First-principles data

Within PBE+D3(BJ), rhombohedral CdCl2 [#166] is found to have a mean electron mass of 0.38 electron masses.
triclinic Sc3LuLa4O12 [#2] (uniaxial [001] strain of +2%, laterally clamped) was studied in r2SCAN, where its calculated band gap equals 4.37 eV.
Within PBE+D3(BJ), chalcopyrite AlCuTe2 is found to have a volume of 26.9 Å³ per atom.
macedonite (TiPbO3) (+3% uniaxial strain parallel to [001]) was studied in PBEsol, where its calculated smallest direct gap equals 2.619 eV.
LuTaO4 [P-4m2] (at 4 GPa) was studied in PBEsol (remark: doubtful), where its calculated smallest direct gap equals 2.853 eV.
rhombohedral Nb2TaN3 [#155] (-2% biaxial strain parallel to (0001)) was studied in PET-MAD-S 1.6 (machine-learned potential), where its lowest optical phonon at the zone centre (negative if imaginary) equals 233.2 cm⁻¹.
As measured, Cs3As (P63cm) has a volume of 46.77 Å³/atom (293 K, diffraction). hexagonal Cs3As [#194] was studied in PBE (remark: doubtful: it relaxed to a cell whose proportions differ from the given one's by over 8%), where its volume equals 54.2 Å³ per atom.
Within PBE+U, K3V3O8 [P-3m1] is found to have a net moment of 0.00 μB per atom.
Experimentally, PtS2 (P-3m1) has a volume of 18.26 Å³/atom (diffraction). Within PBE+D3(BJ), trigonal PtS2 [#164] is found to have a volume of 17.2 Å³ per atom.
Within PBEsol, a free-standing 2D crystal of NiCl2 (under an in-plane biaxial strain of +2.4%) is found to have a lowest optical phonon at the zone centre (negative if imaginary) of 169.9 cm⁻¹.
Within SevenNet-0 (machine-learned potential), monoclinic SnC3O8 [#5] is found to have a volume of 9.9 Å³ per atom.
Within PBE+D3(BJ), In4TeSeS2 [P3m1] is found to have a lowest optical phonon at the zone centre (negative if imaginary) of 12.45 cm⁻¹.